Calculated properties

PBE gives BaPd2Bi2 (P4/mmm) an elastic modulus C33 of 76.39 GPa, an elastic modulus C44 of 14.53 GPa, a ν_VRH of 0.334, a longitudinal sound speed in the polycrystalline material of 2.852 km/s, a transverse elastic wave velocity in the polycrystal of 1.423 km/s and a Debye temperature Θ_D from the average sound velocity of 154.3 K.
PBEsol predicts that Zn2Ca3SrN4 (Amm2, #38) has a ΔH_f of -0.75 eV/atom.
rev-vdW-DF2 gives CuW (Pm-3m, #221) a ΔH_f of 0.62 eV/atom.
Experimentally, PbSe (Fm-3m) has a shear modulus of 25.4 GPa and a Poisson's ratio of 0.291 (isotropic average of measured elastic constants). Experimentally, PbSe (NaCl type, Fm-3m) has a longitudinal speed of sound of 3220 m/s and a transverse speed of sound of 1760 m/s, or 1.76 km/s. Experimentally, PbSe (clausthalite, Fm-3m) has a Young's modulus of 66.9 GPa. GFN1-xTB (tight binding) gives PbSe (Pm-3m) a Hill shear modulus of 43.99 GPa, a Hill-averaged Young's modulus of 117.9 GPa, a total energy with respect to the NaCl-type structure of 227.6 meV atom⁻¹, a ν_VRH of 0.340, a longitudinal sound speed in the polycrystalline material of 4.162 km/s and a transverse elastic wave velocity in the polycrystal of 2.049 km/s.
revTPSS gives Ti2SrCaO6 (P4/mmm, #123) (fixed PbSrTi2O6 cell) a computed E_g (direct) of 2.114 eV.
r²SCAN predicts that Cd4Zn2SeTe5 (Pmm2, #25) (+2.4% isotropic strain within the (010) plane) has a directionally averaged hole effective mass (harmonic mean) of 0.216 m_e, a strain energy per atom of 8.233 meV atom⁻¹ and a ⟨σ_∥⟩ (tension positive) of 1.826 GPa.
PBE gives SnTi3 (Pm-3m, #221) (remark: without LO-TO splitting) a highest optical phonon frequency at Γ of 237 cm^-1.
PBE predicts that AlInP2 (P-4m2, #115) (+1.6% isotropic strain within the (001) plane) has an out-of-plane strain ε_⊥ for the (001) orientation of -1.690 %.
PBE predicts that simple cubic Se (at 4.5 GPa) has a density of states within about 0.2 eV of the Fermi energy of 0.445 states/eV per atom and a ⟨v_F⟩ of 16.97 10⁵ m/s.
LDA gives Ga2Ta (P6/mmm, #191) an average volume per atom of 15.4 Å^3/atom.
PET-MAD-S 1.6 (machine-learned potential) predicts that GeSi2 (C2/m, #12) (remark: without LO-TO splitting) has a highest optical phonon frequency at Γ of 498 cm^-1.
PW91 predicts that a sheet of TaTiS2Se2 has an E_vac − E_F of 5.69 eV.
vdW-DF-cx predicts that Y2GeSiO7 (Cm, #8) (-0.75% [001] uniaxial strain) (remark: doubtful) has a directionally averaged hole effective mass (harmonic mean) of 2.886 m_e.
PBE predicts that ScLu2AlO6 (P-6m2) has a bulk elastic modulus of 166 GPa.
PET-OMat-S (machine-learned potential) gives NbZrSr2O6 (P4/mmm, #123) a Hill shear modulus of 75.32 GPa, a Hill-averaged Young's modulus of 195.3 GPa, an elastic modulus C11 of 256.6 GPa, an elastic modulus C12 of 141.7 GPa, an elastic modulus C13 of 79.93 GPa and an elastic modulus C33 of 321.8 GPa.
PBE predicts that Bi2AuAgK4 (C2/m, #12) (-1% isotropic strain within the (100) plane) has an average volume per atom of 36.2 Å^3/atom.
PBE predicts that ZrHf3Si4S4 (I4mm, #107) (-0.8% isotropic strain within the (100) plane) has an average volume per atom of 16.7 Å^3/atom.
MACE-MPA-0 (machine-learned potential) gives Ni2Pd2SiGe3 (Pm, #6) a frequency of the lowest Γ-point optical mode (negative values denote imaginary frequencies) of 88.72 cm^-1.
PBE predicts that LiNaI6O16 (P-4, #81) ((100)-plane biaxial strain: +1.6%, cell clamped out of plane) (remark: doubtful: the cell may not be fully relaxed) has a mean nearest-neighbour distance of 1.892 Å, a distance from lithium to the closest atom in its first coordination shell of 2.315 Å and a distance from lithium to the furthest atom in its first coordination sphere of 2.315 Å.
PBE gives AlOs2Nb (Fm-3m, #225) a density of states within about 0.2 eV of the Fermi energy of 0.093 states/eV per atom.
PBE predicts that ZnPbSSe (P3m1, #156) (at 4 GPa) has a conduction-band effective mass of 0.69 m_e.
PBE gives Tl6VNbO8 (Amm2) (-0.8% biaxial strain in the (001) plane) an average volume per atom of 21.7 Å^3/atom.
PBEsol predicts that ZnPb2Te3 (I-4m2, #119) has an average volume per atom of 38.8 Å^3/atom.
r²SCAN predicts that CdRbF3 (Pm-3m, #221) ((110)-plane biaxial strain: -2.25%, cell clamped out of plane) has a computed bandgap energy of 3.81 eV.
Measurements on YCo5 (P6/mmm) find a volume of 13.88 Å³/atom (diffraction). PBEsol gives YCo5 (P6/mmm) an average volume per atom of 13.1 Å^3/atom.
r²SCAN predicts that MoNa2O4 (Fd-3m, #227) (under uniaxial strain of +1% in the [001] direction, other dimensions fixed) has a mean nearest-neighbour distance of 1.948 Å, a distance from sodium to the closest atom in its first coordination shell of 2.383 Å and a distance from sodium to the furthest atom in its first coordination sphere of 2.411 Å.
PBE predicts that NaLaVO4 (I4mm) (+3.6% shear strain between [001] and [100]) has a computed bandgap energy of 0.00 eV.
vdW-DF-cx gives WZr3HfC5 (R3m, #160) a density of states within about 0.2 eV of the Fermi energy of 0.232 states/eV per atom.
PBE gives Ta3MoO6 (R3) (+0.5% uniaxial strain along [0001]) a density of states within about 0.2 eV of the Fermi energy of 0.533 states/eV per atom.
rev-vdW-DF2 gives V2W2Se3Te5 (P3m1, #156) (ferromagnetic) an average volume per atom of 23.3 Å^3/atom.
HSE06@PBE predicts that ZnCa5O6 (P-6m2, #187) has a computed bandgap energy of 3.78 eV.
PBEsol predicts that Si3C5 (P-43m, #215) has a ρ_calc of 3.267 g/cm3, a mean nearest-neighbour distance of 1.735 Å, a lattice parameter a of 4.186 Å and an average of the 4 shortest interatomic distances from the C site of 1.784 Å.